- MgTi4O8 (P1): r2SCAN+U rate of change of the band gap with pressure -36.6 meV/GPa, calculated band gap volume deformation potential 5.16 eV, volume dependence of the magnetic moment, ∂ln m/∂ln V 0.34, bulk modulus of elasticity 141 GPa
- nadorite (ClO2PbSb): r2SCAN rate of change of the band gap with pressure -28.6 meV/GPa, calculated band gap volume deformation potential 1.46 eV, calculated logarithmic volume derivative of the minimum direct bandgap 1.46 eV, bulk modulus of elasticity 51.3 GPa
- B2Cu2SSe3 (C2): r2SCAN rate of change of the band gap with pressure -19.5 meV/GPa, calculated band gap volume deformation potential 2.01 eV, calculated logarithmic volume derivative of the minimum direct bandgap 2.01 eV, bulk modulus of elasticity 103 GPa
- C16H8O10Sc2 (I4122): r2SCAN+rVV10 rate of change of the band gap with pressure 25.3 meV/GPa, calculated band gap volume deformation potential -0.93 eV, calculated logarithmic volume derivative of the minimum direct bandgap -0.97 eV, bulk modulus of elasticity 36.9 GPa
- Hf2Na6O7 (P-1): r2SCAN rate of change of the band gap with pressure 36.4 meV/GPa, calculated band gap volume deformation potential -3.07 eV, calculated logarithmic volume derivative of the minimum direct bandgap -2.62 eV, bulk modulus of elasticity 84.2 GPa
- KO3P (Pnma): r2SCAN rate of change of the band gap with pressure 129 meV/GPa, calculated band gap volume deformation potential -3.18 eV, calculated logarithmic volume derivative of the minimum direct bandgap -3.18 eV, bulk modulus of elasticity 24.6 GPa
- VO2 (C2/c): r2SCAN+U rate of change of the band gap with pressure -19.1 meV/GPa, calculated band gap volume deformation potential 1.83 eV, calculated logarithmic volume derivative of the minimum direct bandgap 2.79 eV, volume dependence of the magnetic moment, ∂ln m/∂ln V 0.09, bulk modulus of elasticity 95.7 GPa [experimental value: VO2 (monoclinic M1, P21/c): bulk modulus 194 GPa (single crystal, 300 K, single-crystal XRD equation of state)]
- Se2Te4W3 (P-6m2): r2SCAN+rVV10 rate of change of the band gap with pressure 42.9 meV/GPa, calculated band gap volume deformation potential -1.37 eV, calculated logarithmic volume derivative of the minimum direct bandgap -1.37 eV, bulk modulus of elasticity 32.0 GPa
- O4Sn2Ti (P42/mbc): r2SCAN rate of change of the band gap with pressure -36.6 meV/GPa, calculated band gap volume deformation potential 2.68 eV, calculated logarithmic volume derivative of the minimum direct bandgap 2.74 eV, bulk modulus of elasticity 73.4 GPa
- SrTe4Y2 (P2/m): r2SCAN+rVV10 rate of change of the band gap with pressure -76.4 meV/GPa, calculated band gap volume deformation potential 2.61 eV, calculated logarithmic volume derivative of the minimum direct bandgap 2.61 eV, bulk modulus of elasticity 34.1 GPa
- BaCoTe2O8 (C2/m): r2SCAN+U rate of change of the band gap with pressure -56.9 meV/GPa, calculated band gap volume deformation potential 1.80 eV, calculated logarithmic volume derivative of the minimum direct bandgap 1.71 eV, volume dependence of the magnetic moment, ∂ln m/∂ln V 0.02, bulk modulus of elasticity 31.6 GPa
- Co2O14P4Si (C2/c): r2SCAN+U rate of change of the band gap with pressure 3.0 meV/GPa, calculated band gap volume deformation potential -0.21 eV, calculated logarithmic volume derivative of the minimum direct bandgap -0.20 eV, volume dependence of the magnetic moment, ∂ln m/∂ln V 0.01, bulk modulus of elasticity 70.8 GPa
- Tl3SbSe3 (P213): r2SCAN+rVV10 rate of change of the band gap with pressure -64.0 meV/GPa, calculated band gap volume deformation potential 1.57 eV, calculated logarithmic volume derivative of the minimum direct bandgap 1.52 eV, bulk modulus of elasticity 24.5 GPa
- Ba2ZrTe2S2 (I4/mmm): r2SCAN+rVV10 rate of change of the band gap with pressure -52.5 meV/GPa, calculated band gap volume deformation potential 2.62 eV, calculated logarithmic volume derivative of the minimum direct bandgap 2.62 eV, bulk modulus of elasticity 49.9 GPa
- ordered Cd0.25Zn0.75Te (P-43m): r2SCAN+rVV10 rate of change of the band gap with pressure 84.8 meV/GPa, calculated band gap volume deformation potential -4.19 eV, calculated logarithmic volume derivative of the minimum direct bandgap -4.19 eV, bulk modulus of elasticity 49.4 GPa
- CaWF6 (R-3): r2SCAN+U rate of change of the band gap with pressure 89.3 meV/GPa, calculated band gap volume deformation potential -0.27 eV, calculated logarithmic volume derivative of the minimum direct bandgap -0.16 eV, volume dependence of the magnetic moment, ∂ln m/∂ln V 0.00, bulk modulus of elasticity 3.0 GPa
- C10H14MnN4O8 (P-1): r2SCAN+rVV10 rate of change of the band gap with pressure -80.7 meV/GPa, calculated band gap volume deformation potential 1.31 eV, calculated logarithmic volume derivative of the minimum direct bandgap 1.22 eV, volume dependence of the magnetic moment, ∂ln m/∂ln V -0.01, bulk modulus of elasticity 16.2 GPa
- F6NaP (Fm-3m): r2SCAN rate of change of the band gap with pressure 125 meV/GPa, calculated band gap volume deformation potential -3.37 eV, calculated logarithmic volume derivative of the minimum direct bandgap -3.37 eV, bulk modulus of elasticity 27.0 GPa
- Cd4KP3 (R-3m): r2SCAN rate of change of the band gap with pressure 13.6 meV/GPa, calculated band gap volume deformation potential -0.57 eV, calculated logarithmic volume derivative of the minimum direct bandgap -0.57 eV, bulk modulus of elasticity 42.2 GPa
- CoO3Tb (Pnma): r2SCAN+U (remark: 4f levels left out) rate of change of the band gap with pressure 4.5 meV/GPa, calculated band gap volume deformation potential -1.00 eV, calculated logarithmic volume derivative of the minimum direct bandgap -0.79 eV, bulk modulus of elasticity 220 GPa
- Cu4Dy4K2Se9 (C2/m): r2SCAN (remark: 4f levels left out) rate of change of the band gap with pressure -47.6 meV/GPa, calculated band gap volume deformation potential 2.42 eV, calculated logarithmic volume derivative of the minimum direct bandgap 1.86 eV, bulk modulus of elasticity 50.7 GPa
- C17H14CuN3S (P-1): r2SCAN+rVV10 rate of change of the band gap with pressure -49.4 meV/GPa, calculated band gap volume deformation potential 0.64 eV, calculated logarithmic volume derivative of the minimum direct bandgap 0.64 eV, bulk modulus of elasticity 13.0 GPa
- SiAsSe3 (R-3): r2SCAN+rVV10 rate of change of the band gap with pressure -356 meV/GPa, calculated band gap volume deformation potential 4.26 eV, calculated logarithmic volume derivative of the minimum direct bandgap 5.49 eV, bulk modulus of elasticity 11.9 GPa
- CsF4H5I2O6 (P21/c): r2SCAN rate of change of the band gap with pressure -92.8 meV/GPa, calculated band gap volume deformation potential 1.73 eV, calculated logarithmic volume derivative of the minimum direct bandgap 1.73 eV, bulk modulus of elasticity 18.6 GPa